Calculated properties

| formula | symmetry | system | functional | result | expt. |
|---|---|---|---|---|---|
| AgCdAlTe3 | C2221 | - | HSEsol | calculated VBM–CBM gap 1.83 eV | - |
| CdGaSbTe | R3m, no. 160 | - | r2SCAN+rVV10 | elastic shear modulus 23 GPa; Young's modulus E 58 GPa | - |
| CdGeAsP | I212121 | - | r2SCAN | κph,a (300 K, r2SCAN BTE) 8.45 W m-1 K-1; r2SCAN lattice thermal conductivity κL in the b direction at room temperature from the phonon Boltzmann equation 8.60 W m-1 K-1; κL along c at room temperature (r2SCAN-BTE) 7.85 W m-1 K-1; phonon MFP at 50% of cumulative κL at room temperature from the Boltzmann transport equation with r2SCAN 256.5 nm; κL (avg., isotopically pure, 300 K, r2SCAN-BTE) 8.45 W m-1 K-1; four-phonon contribution to the total scattering rate of heat-carrying phonons at room temperature (BTE, r2SCAN) 11.9 % | - |
| Cu2InGaSe4 | I-4 | - | Boltzmann equation in r2SCAN | fraction of the phonon thermal conductivity carried by interband tunneling at room temperature (r2SCAN BTE) 2.00 %; ratio of the largest to the smallest principal lattice thermal conductivity at room temperature calculated with r2SCAN 1.02; minimum over directions of the r2SCAN lattice thermal conductivity (LTC) at room temperature 6.41 W m-1 K-1; mean phonon Γ/ω (r2SCAN, 300 K) 2.4 %; average lattice thermal conductivity at room temperature from the Boltzmann transport equation with r2SCAN 6.47 W m-1 K-1 | - |
| TiSn2O4 | P4_2/mbc, no. 135 | - | evGW0 | calculated VBM–CBM gap 2.61 eV | band gap 1.5 eV (powder, surface photovoltage spectroscopy) |
| Gd3AlO | Pm-3m | - | r2SCAN | enthalpy of formation -1.43 eV per atom | - |
| AgBTeS | Cc, no. 9 | - | r2SCAN | compression modulus 69 GPa | - |
| Cs2HfS3 | Cmcm, no. 63 | temperature: 50 | r2SCAN+rVV10 | r2SCAN-BTE phonon thermal conductivity at 50 K, maximised over all directions 4.28 W m-1 K-1; κL (avg., isotopically pure, 50 K, r2SCAN-BTE) 3.49 W m-1 K-1; four-phonon contribution to the total scattering rate of heat-carrying phonons at 50 K (BTE, r2SCAN) 4.7 %; phonon MFP at 50% of cumulative κL at 50 K from the Boltzmann transport equation with r2SCAN 114.9 nm; κph,a (50 K, r2SCAN BTE) 2.82 W m-1 K-1; r2SCAN lattice thermal conductivity κL in the b direction at 50 K from the phonon Boltzmann equation 3.33 W m-1 K-1 | - |
| BaZnPF | P4/nmm, no. 129 | - | r2SCAN | r2SCAN-BTE phonon thermal conductivity at room temperature, maximised over all directions 5.33 W m-1 K-1 | - |
| Ge3Te4 | C2/m, no. 12 | - | r2SCAN | ρ 5.36 g cm⁻³; energy relative to the most stable decomposition products 39 meV per atom; cohesion energy 2.98 eV per atom; total density of states (TDOS) at EF 0.17 per eV per atom | - |
| (001) Y4ZnGa3 surface | Imm2, no. 44 | - | r2SCAN | E_surf 0.88 J m-2 | - |
| CuIn5Te8 | P-42m, no. 111 | - | HSE06 | calculated minimum vertical gap between the valence and conduction bands 1.09 eV | CuIn5Te8 (alloy, I-42m): band gap 0.94 eV (UV-vis absorption) |
| Gd6WO12 | R-3, no. 148 | - | HSE06 | calculated minimum vertical gap between the valence and conduction bands 4.46 eV | - |
| Ca5CdO6 | C2/m | - | r2SCAN | elastic shear modulus 75 GPa; Young's modulus E 186 GPa | - |
| ilmenite-type ZnGeO3 | R-3, no. 148 | - | HSE06 | average volume per atom 9.9 Å3/atom | - |
| Nb2VC2 | C2/m, no. 12 | - | phonons alone in r2SCAN, at 300 K | conduction-electron mean free path at room temperature calculated with r2SCAN plus any correction for spin-orbit interaction 6.0 nm; electron-phonon resistivity ρe-ph at room temperature 26.31 μΩ-cm | - |